According to r2SCAN meta-GGA, K2RuNbO6 [#148] has a largest local moment of 1.37 μB, a saturation magnetisation μ_0M_s of 0.00 T and an energy of the lowest non-ferromagnetic order relative to the ferromagnetic state of -245 meV per magnetic atom.

At the r2SCAN meta-GGA level, Mn3Co3B2 [#38] shows a largest local moment of 3.39 μB, a saturation magnetisation μ_0M_s of 1.99 T, a magnitude of the spin polarization at the Fermi level of 1 % and an energy of the lowest non-ferromagnetic order relative to the ferromagnetic state of 40 meV per magnetic atom.

At the r2SCAN meta-GGA level, lacunar spinel GaMo4S8 [#216] (remark: the magnetic order is undecided) shows a largest local moment of 0.18 μB, a saturation magnetisation μ_0M_s of 0.05 T and an energy of the lowest non-ferromagnetic order relative to the ferromagnetic state of 1 meV per magnetic atom.

At the r2SCAN+U level, Y2MnO4 [I4/mmm] shows a largest local moment of 3.88 μB, a saturation magnetisation μ_0M_s of 0.00 T and an energy of the lowest non-ferromagnetic order relative to the ferromagnetic state of -49 meV per magnetic atom.

At the r2SCAN meta-GGA level, cubic GdNiSb shows a largest local moment of 7.04 μB, a saturation magnetisation μ_0M_s of 0.00 T and an energy of the lowest non-ferromagnetic order relative to the ferromagnetic state of -4 meV per magnetic atom.

At the r2SCAN+rVV10 level, NbI2 [#139] shows a largest local moment of 0.81 μB, a saturation magnetisation μ_0M_s of 0.09 T, a magnitude of the spin polarization at the Fermi level of 100 % and an energy of the lowest non-ferromagnetic order relative to the ferromagnetic state of 0.0 meV per magnetic atom.

According to HSE06 hybrid DFT, WF3 [#167] has a largest local moment of 1.46 μB, a saturation magnetisation μ_0M_s of 0.00 T and an energy of the lowest non-ferromagnetic order relative to the ferromagnetic state of -71 meV per magnetic atom.

According to r2SCAN+U, BaCrF4 [#148] has a largest local moment of 3.06 μB, a saturation magnetisation μ_0M_s of 0.44 T and an energy of the lowest non-ferromagnetic order relative to the ferromagnetic state of 15 meV per magnetic atom.

According to r2SCAN meta-GGA, spinel MnTi2O4 has a largest local moment of 3.86 μB, a saturation magnetisation μ_0M_s of 0.45 T, a magnitude of the spin polarization at the Fermi level of 93 % and an energy of the lowest non-ferromagnetic order relative to the ferromagnetic state of 13.1 meV per magnetic atom.

According to r2SCAN+rVV10, V6SeS11 [P31m] (remark: the magnetic order is undecided) has a largest local moment of 1.05 μB, a saturation magnetisation μ_0M_s of 0.22 T and an energy of the lowest non-ferromagnetic order relative to the ferromagnetic state of 2 meV per magnetic atom.

At the r2SCAN meta-GGA level, MgNi11 [C2/m] shows a largest local moment of 0.82 μB, a saturation magnetisation μ_0M_s of 0.64 T, a magnitude of the spin polarization at the Fermi level of 68 % and an energy of the lowest non-ferromagnetic order relative to the ferromagnetic state of 89 meV per magnetic atom.

In the lab, V2O(PO4) (C2/c) shows an ordered moment of 1.4 μB (single crystal, for V, 4 K, single-crystal neutron diffraction). In the lab, VP0.5O2.5 (alloy, C2/c) shows a saturation moment per atom of 0.0775 μB (2 K, magnetisation). According to r2SCAN+U, V2O(PO4) [I41/amd] has a largest local moment of 1.92 μB, a saturation magnetisation μ_0M_s of 0.65 T and a magnitude of the spin polarization at the Fermi level of 100 %.

According to r2SCAN meta-GGA, Ni2TeO6 [#136] has a largest local moment of 0.96 μB, a saturation magnetisation μ_0M_s of 0.00 T and an energy of the lowest non-ferromagnetic order relative to the ferromagnetic state of -10 meV per magnetic atom.

At the r2SCAN+U level, KFe3O6 [#63] shows a largest local moment of 3.95 μB, a saturation magnetisation μ_0M_s of 0.00 T and an energy of the lowest non-ferromagnetic order relative to the ferromagnetic state of -29 meV per magnetic atom.

At the r2SCAN+U level, Mn4NF5 [#5] shows a largest local moment of 3.99 μB, a saturation magnetisation μ_0M_s of 0.00 T and an energy of the lowest non-ferromagnetic order relative to the ferromagnetic state of -85 meV per magnetic atom.

According to r2SCAN+U, NbV3O6 [#146] has a largest local moment of 1.99 μB, a saturation magnetisation μ_0M_s of 0.22 T and an energy of the lowest non-ferromagnetic order relative to the ferromagnetic state of -119.6 meV per magnetic atom.

At the r2SCAN meta-GGA level, BaCrTiF7 [#9] shows a largest local moment of 3.03 μB, a saturation magnetisation μ_0M_s of 0.00 T and an energy of the lowest non-ferromagnetic order relative to the ferromagnetic state of 0.0 meV per magnetic atom.

At the r2SCAN+U level, Na4Mn3O8 [#22] shows a largest local moment of 2.72 μB, a saturation magnetisation μ_0M_s of 0.68 T and an energy of the lowest non-ferromagnetic order relative to the ferromagnetic state of 1 meV per magnetic atom.

According to r2SCAN meta-GGA, TaMn6Ir6 [#65] has a largest local moment of 3.74 μB, a saturation magnetisation μ_0M_s of 0.01 T, a magnitude of the spin polarization at the Fermi level of 14 % and an energy of the lowest non-ferromagnetic order relative to the ferromagnetic state of -422 meV per magnetic atom.

At the r2SCAN meta-GGA level, Ca2MnRuO6 [#14] shows a largest local moment of 2.83 μB, a saturation magnetisation μ_0M_s of 0.11 T, a magnitude of the spin polarization at the Fermi level of 100 % and an energy of the lowest non-ferromagnetic order relative to the ferromagnetic state of -77 meV per magnetic atom.

At the DFT (PBE) level, LaFe2O3N [#182] shows a largest local moment of 2.64 μB, a saturation magnetisation μ_0M_s of 0.00 T and an energy of the lowest non-ferromagnetic order relative to the ferromagnetic state of -554 meV per magnetic atom.

According to r2SCAN meta-GGA, NiPt2Zn [#139] has a largest local moment of 1.05 μB, a saturation magnetisation μ_0M_s of 0.29 T, a magnitude of the spin polarization at the Fermi level of 57 % and an energy of the lowest non-ferromagnetic order relative to the ferromagnetic state of 12 meV per magnetic atom.

At the r2SCAN+U level, HgFePt2O6 [#65] shows a largest local moment of 3.59 μB, a saturation magnetisation μ_0M_s of 0.00 T and an energy of the lowest non-ferromagnetic order relative to the ferromagnetic state of -7 meV per magnetic atom.

According to r2SCAN meta-GGA, MnSnN2 [Pna21] has a largest local moment of 3.87 μB, a saturation magnetisation μ_0M_s of 0.00 T and an energy of the lowest non-ferromagnetic order relative to the ferromagnetic state of -154 meV per magnetic atom.